Computed values

* Mo3Ti4N7 (space group C2/m): DFT-PBEsol volume 9.5 Å³ per atom
* Ti3ZrO8 (space group P-4m2): DFT-r2SCAN mean electron mass 0.90 electron masses
* orthorhombic TlBr: GLLB-SC calculated smallest direct gap 3.802 eV [expt.: TlBr (CsCl structure, Pm-3m): smallest direct gap = 3.02 eV (4.2 K, X6+ to X6-)]
* monoclinic Ti7NiSi8 (space group #6), -1.5% equibiaxial strain in (001): DFT-PBE volume 14.5 Å³ per atom
* γ′-Fe3PdN, +1.5% equibiaxial strain in (001): DFT-PBEsol density 8.556 g/cm³, mean distance to the nearest neighbour 2.061 Å, shortest distance from Fe to its first shell of neighbours 1.879 Å, longest distance from Fe to its first shell of neighbours 1.928 Å, strain normal to the (001) plane -1.082 %
* cubic ordered Zn0.25Cd0.75O (space group #215), +2.25% strain applied along the [001] axis: DFT-r2SCAN calculated smallest direct gap 0.159 eV [expt.: unstrained Zn0.25Cd0.75O (alloy, Fm-3m): optical gap = 2.8 eV]
* MoSe2, sheet, +1% biaxial strain in its plane: GFN1-xTB (tight binding) calculated band gap 1.15 eV
* Zr2NbV2Re (space group C2/m), +3% biaxial strain in the (010) plane: DFT-PBEsol lattice constant a 9.232 Å, lattice constant b 5.080 Å, lattice constant c 5.411 Å, density 8.912 g/cm³, mean distance to the nearest neighbour 2.744 Å, shortest distance from Re to its first shell of neighbours 2.634 Å
* tetragonal Fe2RuPd (space group #123), fixed Fe2CoPd cell: DFT (LDA) density of states within about 0.2 eV of the Fermi level 1.244 states/eV per atom, mean Fermi velocity 2.664 10⁵ m/s, spin polarisation near the Fermi level -17.30 %, largest spin moment on one atom 2.300 μB
* B2 W0.5Mo0.5: DFT (LDA) calculated band gap 0.00 eV
* Sn3GeO4 (space group Cm): rVV10 calculated band gap 1.39 eV
* rhombohedral TlInP2 (space group #160), +1% equibiaxial strain in (11-20): DFT-PBE lattice constant a 4.294 Å, lattice constant c 21.11 Å, density 5.679 g/cm³, mean distance to the nearest neighbour 2.610 Å, shortest distance from P to its first shell of neighbours 2.599 Å, longest distance from P to its first shell of neighbours 2.665 Å
* orthorhombic LiNiSi2 (space group #63): DFT (LDA) energy of formation -0.33 eV per atom
* hexagonal TiMoTe4 (space group #187), +4.5% shear deformation between [11-20] and [0001]: rVV10 density of states within about 0.2 eV of the Fermi level 0.316 states/eV per atom, energy relative to the unstrained cell 1.830 meV/atom, shear stress 0.437 GPa
* tetragonal TiO2 (space group #137), under an applied pressure of 4 GPa: DFT-PBEsol calculated smallest direct gap 2.428 eV [expt.: TiO2 (anatase, I41/amd) at ambient pressure: smallest direct gap = 3.5 eV]
* Na4RuO4 (space group I4/m): MACE-MPA-0 (machine-learned potential) shear modulus (Hill average) 25.01 GPa, Young's modulus (Hill average) 62.57 GPa, elastic constant C11 62.74 GPa, elastic constant C12 22.72 GPa, elastic constant C13 29.66 GPa, elastic constant C33 98.52 GPa
* rhombohedral BaFe2TiO6 (space group #167): PBE+U largest spin moment on one atom 4.250 μB
* hexagonal ZrSiC2 (space group #186): HSE06@PBE calculated smallest direct gap 1.337 eV
* tetragonal ordered Cs0.5K0.5F (space group #123): DFT-PBE volume 24.9 Å³ per atom
* orthorhombic ordered VSi0.5Ge0.5 (space group #47): DFT-r2SCAN density of states within about 0.2 eV of the Fermi level 0.647 states/eV per atom, mean Fermi velocity 4.454 10⁵ m/s
* trigonal ordered In0.5Al0.5N (space group #156), -0.5% equibiaxial strain in (0001): DFT-PBE calculated smallest direct gap 0.982 eV [expt.: In0.5Al0.5N (alloy, wurtzite, P63mc): optical gap = 2.56 eV (film, sputtered on sapphire, degenerate n-type 10^20-10^21 cm-3, Burstein-Moss shifted)]
* rhombohedral Pb2BiTaO6 (space group #148): DFT-PBEsol calculated smallest direct gap 1.997 eV
* orthorhombic Fe2PtPd (space group #47), fixed Fe2PtNi cell: RPBE density of states within about 0.2 eV of the Fermi level 0.622 states/eV per atom, mean Fermi velocity 4.571 10⁵ m/s, spin polarisation near the Fermi level -49.94 %, largest spin moment on one atom 2.907 μB
* hexagonal MnB2 (space group #191), -2.4% equibiaxial strain in (11-20): DFT-r2SCAN (remark: not the ground state; doubtful) volume 7.6 Å³ per atom [expt.: unstrained MnB2 (P6/mmm): volume = 7.92 Å³/atom (diffraction)]
* body-centered cubic Ta: revTPSS elastic constant C44 88.71 GPa [expt.: C44 = 81.8 GPa (bcc, single crystal, 300 K, adiabatic)]
* monoclinic Ti3SiO8 (space group #12), fixed Ge3SiO8 cell: DFT-PBEsol hole mass (harmonic mean over directions) 2.012 m_e
* rhombohedral NaLiTaNbO6 (space group #146): SevenNet-l3i5 (machine-learned potential) lowest optical phonon at the zone centre (negative if imaginary) 116.8 cm⁻¹
* CaIn (space group Pm-3m): DFT (LDA) volume 26.4 Å³ per atom
* hexagonal CrBC (space group #187): DFT (LDA) density of states within about 0.2 eV of the Fermi level 0.705 states/eV per atom, mean Fermi velocity 3.600 10⁵ m/s
* orthorhombic In2BP2As (space group #44): mBJ calculated band gap 0.99 eV
* SnSi5C2Ge4 (space group Cm): GFN1-xTB (tight binding) density of states within about 0.4 eV of the Fermi level 0.091 states/eV per atom
* Al (space group Fm-3m): PET-OMat-S (machine-learned potential) longitudinal speed of sound in a polycrystal 6.408 km/s, transverse speed of sound in a polycrystal 3.140 km/s, elastic Debye temperature 413.1 K [expt.: longitudinal speed of sound = 6.42 km/s (polycrystal, 295 K), transverse speed of sound = 3080 m/s (mean value), Debye temperature = 420 K (cubic)]